{"compound": "PrTa3O9", "space_group": "P21/m", "method": "DD-r²SCANH", "remark": "4f levels left out", "excess of the smallest direct bandgap over the fundamental bandgap at the DD-r2SCANH level [eV]": 0.15}
{"compound": "MoCa3O6", "space_group": "#146", "method": "HSE", "computed bandgap [eV]": 4.1}
{"compound": "Au2HgSiSe2S2", "space_group": "#5", "method": "r²SCAN", "mean atomic volume [Å^3/atom]": 26}
{"compound": "Ga5As3Te3", "space_group": "#25", "method": "r²SCAN", "mean atomic volume [Å^3/atom]": 27}
{"compound": "In2CuLiTe4", "space_group": "#82", "system": "neutral Te vacancy defect, Te-rich", "method": "r²SCAN+rVV10", "defect formation enthalpy ΔHf [eV]": 2.2}
{"compound": "Ta6C3N", "space_group": "R3", "system": "neutral N vacancy", "method": "r²SCAN", "change in net spin moment caused by a single vacancy [Bohr magnetons]": 0.00}
{"compound": "Dy2MgZrO6", "space_group": "P21/c", "system": "neutral O vacancy, O-rich", "method": "r²SCAN", "defect formation enthalpy ΔHf [eV]": 7.0}
{"compound": "α-zirconium nitride bromide", "method": "r²SCAN+rVV10", "computed minimum direct energy gap [eV]": 2.21}
{"compound": "zinc-blende GaAs", "space_group": "F-43m", "system": "(110) surface", "method": "band alignment in G0W0 (on r²SCAN's bands)", "G0W0 ionization potential [eV]": 5.75, "G0W0 electron affinity of the most stable surface [eV]": 4.47, "experiment": "ionisation energy = 5.56 eV ((110) face), electron affinity = 4.07 eV (single crystal, (110) face, photoelectric threshold minus gap)"}
{"compound": "Sr2Mn2O5", "space_group": "Pbam", "method": "r²SCAN+U", "mean atomic volume [Å^3/atom]": 13, "experiment": "volume = 12.58 Å³/atom (diffraction)"}
{"compound": "Zr2IrAl3", "space_group": "P63/mmc", "method": "r²SCAN", "ΔEf [eV per atom]": -0.8}
{"compound": "NaGaCl4 (sodium tetrachlorogallate)", "space_group": "#19", "method": "HSE", "computed bandgap [eV]": 5.9}
{"compound": "Pt5TaTi2", "space_group": "#72", "method": "r²SCAN", "mean atomic volume [Å^3/atom]": 16}
{"compound": "Cu3BaS3", "space_group": "#223", "method": "HSE", "total magnetic moment per atom [μB/atom]": 0.0}
{"compound": "(100) In3Ag2K surface", "space_group": "#63", "method": "r²SCAN", "surface energy [J/m2]": 0.4}
{"compound": "Zr3MgN", "space_group": "#221", "system": "interstitial Fe", "method": "r²SCAN", "binding energy Eb of one inserted Fe atom [eV]": -2.16, "effective volume of one added iron atom [Å^3]": 7.2, "change in total magnetization of the cell upon insertion of one Fe atom [Bohr magnetons]": 0.00}
{"compound": "alpha-sodium thiophosphate", "method": "r²SCAN", "ΔEf [eV per atom]": -1.1}
{"compound": "HgAg2SiTe4", "space_group": "#121", "method": "r²SCAN+rVV10", "G-modulus [GPa]": 14, "Young modulus [GPa]": 38}
{"compound": "MgHf4N5", "space_group": "I4/m", "system": "(310) surface", "method": "r²SCAN", "work function [eV]": 1.9}
{"compound": "(201) Hf4C2O surface", "space_group": "#12", "method": "r²SCAN", "surface energy [J/m2]": 1.9}
{"compound": "Y6As5Te", "space_group": "#12", "method": "r²SCAN+rVV10", "theoretical density [g cm⁻³]": 5.70, "energy relative to competing phases [meV/atom]": 0, "cohesive energy Ec [eV per atom]": 5.48, "DOS at the Fermi level [per eV per atom]": 0.17}
{"compound": "Zr4HfN4", "space_group": "#87", "method": "r²SCAN+rVV10", "elongation of the crystal's equilibrium form": 1, "flatness of the equilibrium crystal shape": 1.08, "dominant facet family's share of the equilibrium crystal shape (ECS) area [%]": 53, "mean specific surface energy of the Wulff polyhedron [J/m2]": 2.00, "energy of formation for a particle 5 nanometres in size [eV per atom]": -1.582, "particle sphericity from the Wulff construction": 0.85}
{"compound": "V3Ti3Cr2Li4O16", "space_group": "#1", "method": "r²SCAN+U", "total magnetic moment per atom [μB/atom]": 0.0}
{"compound": "HgTe (mercury telluride)", "space_group": "#154", "method": "HSE06+D3", "computed bandgap [eV]": 0.8, "experiment": "HgTe (F-43m): band gap = 0 eV (a semimetal, at an unstated temperature)"}
{"compound": "sarcopside ferrous phosphate", "space_group": "#14", "method": "HSE", "ΔEf [eV per atom]": -2.1}
{"compound": "ZnSr2S3", "space_group": "#62", "system": "As atom occupying a S lattice site", "method": "the study of a defect (r²SCAN, against HSE06's band edges)", "defect formation enthalpy at mid-gap EF under the growth conditions most favourable to the defect [eV]": 0.88}
{"compound": "Au2SrO4", "space_group": "#88", "method": "r²SCAN", "ion-clamped dielectric constant (r²SCAN)": 5.84}
{"compound": "HfSr3O5", "space_group": "#140", "method": "r²SCANh", "total magnetic moment per atom [μB/atom]": 0.0}
{"compound": "Li4Ge2Si3O12", "space_group": "#167", "method": "r²SCAN", "theoretical density [g cm⁻³]": 3.46, "energy relative to competing phases [meV/atom]": 80, "cohesive energy Ec [eV per atom]": 5.40}
{"compound": "(01-11) SnFe5 surface", "space_group": "#164", "method": "r²SCAN", "work function [eV]": 4.0}
{"compound": "Rh2CaSi2", "space_group": "#139", "method": "r²SCAN", "ΔEf [eV per atom]": -1.0}
{"compound": "(001) Zn4Hg3Mg8SrS16 surface", "space_group": "#119", "method": "r²SCAN", "surface energy [J/m2]": 0.6}